{"formula": "monoclinic Mo3 S6 Se2 W1", "sg": "Cm, #8", "xc": "GFN1-xTB (tight binding)", "remark": "doubtful: it relaxed to a cell whose proportions differ from the given one's by over 8%", "hole effective mass (harmonic mean over directions) [mₑ]": 0.897, "Voigt–Reuss–Hill shear modulus [GPa]": 26.85, "VRH-averaged elastic modulus E [GPa]": 69.00, "Voigt-Reuss-Hill Poisson ratio ν_VRH": 0.285}
{"formula": "trigonal Cd1 Hg1 S1 Se1", "sg": "P3m1, #156", "xc": "GGA-PBEsol", "ρ [g/cm^3]": 6.569, "nearest-neighbor distance averaged over all atoms [Å]": 2.558, "unit-cell edge length a [Å]": 4.234, "unit-cell edge length c [Å]": 6.903, "average Hg-site bond length (4 nearest neighbors) [Å]": 2.594}
{"formula": "rhombohedral rhodium tin arsenide Rh4SnAs", "sg": "R-3m, #166", "xc": "PET-OMat-S (machine-learned potential)", "lowest zone-center optical phonon frequency (negative if imaginary) [1/cm]": 80.66}
{"formula": "tetragonal lead bismuth tantalum oxide Pb2BiTaO6", "sg": "P4/mmm, #123", "case": "at 6 GPa", "xc": "GGA-PBE", "V/N [Å3/atom]": 14.9}
{"formula": "monoclinic Al3 Ga1 N2 P2", "sg": "Pm, #6", "xc": "GGA-PBE", "remark": "without LO-TO splitting", "top zone-centre optical mode [1/cm]": 620}
{"formula": "orthorhombic rubidium scandium hafnium oxide RbScHf2O6", "sg": "Amm2, #38", "case": "at 7.5 GPa", "xc": "GGA-PBE", "V/N [Å3/atom]": 13.5}
{"formula": "trigonal ordered Hg0.25Zn0.75Te", "sg": "P3m1, #156", "case": "biaxial ε∥ = -1.5%, (11-20) plane", "xc": "GGA-PBEsol", "V/N [Å3/atom]": 29.1}
{"formula": "hexagonal scandium nitride ScN", "sg": "P6_3/mmc, #194", "case": "biaxial ε∥ = +1.5%, (0001) plane", "xc": "optB88-vdW", "hole effective mass (harmonic mean over directions) [mₑ]": 0.355, "elastic strain energy [meV per atom]": 6.147, "half-trace of the in-plane stress tensor (compression negative) [GPa]": 4.713}
{"formula": "orthorhombic cesium gallium vanadium arsenide Cs4GaVAs4", "sg": "I222, #23", "xc": "PET-OMat-S (machine-learned potential)", "enthalpy of formation [eV per atom]": -0.49}
{"formula": "hexagonal B1 N1 Ni1 P1", "sg": "P-6m2, #187", "xc": "rev-vdW-DF2", "remark": "doubtful", "average Fermi velocity [10⁵ m/s]": 2.852}
{"formula": "Mg4S3Te", "sg": "P3m1", "xc": "GGA-PBEsol", "electron band mass [mₑ]": 0.24}
{"formula": "monoclinic ordered Hf0.25Ti0.75O2", "sg": "Cm, #8", "case": "biaxial ε∥ = -2.4%, (001) plane", "xc": "WC", "remark": "doubtful", "electron band mass [mₑ]": 2.13}
{"formula": "monoclinic ordered Ge0.75Si0.25", "sg": "C2/m, #12", "case": "under uniaxial strain of +2% in the [001] direction", "xc": "Tersoff (force field)", "V/N [Å3/atom]": 22.2}
{"formula": "monoclinic C1 Si1", "sg": "C2, #5", "xc": "RPBE", "N(E) within ~0.4 eV of EF [states/eV per atom]": 0.149}
{"formula": "tetragonal Co2 F1 N1", "sg": "P-4m2, #115", "xc": "r²SCAN", "theoretical energy band gap [eV]": 0.00}
{"formula": "WCu", "sg": "P4/mmm", "case": "-3% biaxial strain in the (001) plane, other dimensions held", "xc": "GGA-PBE", "remark": "doubtful", "half-trace of the in-plane stress tensor (compression negative) [GPa]": -18.38}
{"formula": "rhombohedral Ge1 Sb2 Te4", "sg": "R3m, #160", "xc": "LDA", "theoretical energy band gap [eV]": 0.20}
{"formula": "Na2Se3", "sg": "Cmc21", "xc": "r²SCAN", "remark": "doubtful: it includes the strain energy of another functional's geometry", "enthalpy of formation [eV per atom]": -0.77}
{"formula": "CdHgTe2", "sg": "P3m1", "xc": "Stillinger-Weber (force field)", "V/N [Å3/atom]": 33.8}
{"formula": "rhombohedral Ru-Ir compound Ru5Ir", "sg": "R32, #155", "case": "under uniaxial strain of -3% in the [11-20] direction, other dimensions fixed", "xc": "vdW-DF-C09", "N(E) within ~0.2 eV of EF [states/eV per atom]": 0.801, "elastic strain energy [meV per atom]": 25.71, "longitudinal stress in uniaxial tension (+) or compression (−) [GPa]": -21.59}
{"formula": "LiH2N", "sg": "Fddd", "xc": "PBE+D3(BJ)", "ρ [g/cm^3]": 1.291, "nearest-neighbor distance averaged over all atoms [Å]": 1.280, "unit-cell edge length a [Å]": 6.626, "unit-cell edge length b [Å]": 6.894, "unit-cell edge length c [Å]": 10.35, "shortest interatomic distance involving Li [Å]": 2.043, "lab value": "LiH2N (tetragonal, I-4): density 1.178 g/cm³"}
{"formula": "monoclinic ordered Ge0.25Si0.75O2", "sg": "C2, #5", "case": "under uniaxial strain of +0.8% in the [010] direction", "xc": "r²SCAN", "unit-cell edge length a [Å]": 7.054, "unit-cell edge length b [Å]": 7.108, "unit-cell edge length c [Å]": 6.930, "ρ [g/cm^3]": 2.723, "nearest-neighbor distance averaged over all atoms [Å]": 1.626, "d_min(O–first shell) [Å]": 1.611}
{"formula": "monoclinic Ge1 Pd2 Pt2 Si3", "sg": "Pm, #6", "xc": "r²SCAN", "N(E) within ~0.2 eV of EF [states/eV per atom]": 0.239}
{"formula": "hexagonal Ag-Cu-Al compound AgCuAl2", "sg": "P-6m2, #187", "case": "biaxial ε∥ = -0.5%, (0001) plane", "xc": "PET-MAD-S 1.6 (machine-learned potential)", "lowest zone-center optical phonon frequency (negative if imaginary) [1/cm]": 66.75}
{"formula": "orthorhombic strontium calcium zinc nitride SrCa3Zn2N4", "sg": "Amm2, #38", "xc": "PET-MAD-S 1.6 (machine-learned potential)", "V/N [Å3/atom]": 16.8}
{"formula": "tetragonal tantalum germanide TaGe2", "sg": "I4/mmm, #139", "case": "at 9 GPa", "xc": "PET-OMat-S (machine-learned potential)", "V/N [Å3/atom]": 16.7, "lab value": "TaGe2 (P6222) at ambient pressure: volume 15.79 Å³/atom (diffraction)"}
{"formula": "rhombohedral Cd1 O3 Si1", "sg": "R32, #155", "xc": "HSE06@PBE", "theoretical minimum direct energy gap [eV]": 3.900, "lab value": "Cd1 O3 Si1 (P21/c): band gap 5.1 eV (powder, 10 K, synchrotron UV-VUV luminescence excitation edge)"}
{"formula": "K8SeS3", "sg": "Pm-3m", "xc": "AM05", "theoretical energy band gap [eV]": 2.44}
{"formula": "indium selenide InSe", "case": "two-dimensional crystal, biaxial in-plane strain ε = +1%", "xc": "LDA", "nearest-neighbor distance averaged over all atoms [Å]": 2.634, "vertical height h between the lowest and highest atoms [Å]": 3.305, "d_min(Se–first shell) [Å]": 2.634, "longest Se–X distance (X = first-shell neighbor) [Å]": 2.671}
{"formula": "cubic Cl3 Cs1 Ge1", "sg": "Pm-3m, #221", "case": "in the CsGeBr3 lattice", "xc": "GGA-PBEsol", "electron band mass [mₑ]": 0.22}
{"formula": "Ta2O5", "sg": "Cm", "case": "+2.25% shear strain between [001] and [010]", "xc": "MACE-MPA-0 (machine-learned potential)", "elastic strain energy [meV per atom]": 1.029, "tangential stress [GPa]": 1.115}
{"formula": "trigonal bismuth scandium oxide BiScO3", "sg": "P3m1, #156", "xc": "GGA-PBE", "remark": "doubtful", "ρ [g/cm^3]": 7.271}